According to DFT-PBE, cuprite (cuprous oxide) has a polycrystalline shear modulus in the Voigt-Reuss-Hill approximation of 7.48 GPa, a polycrystalline Young's modulus (Hill) of 21.96 GPa, a single-crystal elastic constant C11 of 124.5 GPa, a single-crystal elastic constant C12 of 106.1 GPa and a single-crystal elastic constant C44 of 6.51 GPa. When it is measured, the shear modulus is 10.3 GPa (single crystal, ultrasonic), the Young's modulus is 30.12 GPa (cuprite, 293 K), the C11 is 121 GPa, the C12 is 105 GPa (cuprite, simple cubic, quoted earlier experiment) and the C44 is 12.1 GPa (pulse-echo).
At the SevenNet-0 (machine-learned potential) level, TiSn3Te8 (space group R-3m) shows a polycrystalline shear modulus in the Voigt-Reuss-Hill approximation of 3.25 GPa, a polycrystalline Young's modulus (Hill) of 8.92 GPa, a single-crystal elastic constant C11 of 19.50 GPa, a single-crystal elastic constant C12 of 10.47 GPa, a single-crystal elastic constant C13 of 7.52 GPa and a single-crystal elastic constant C33 of 15.95 GPa.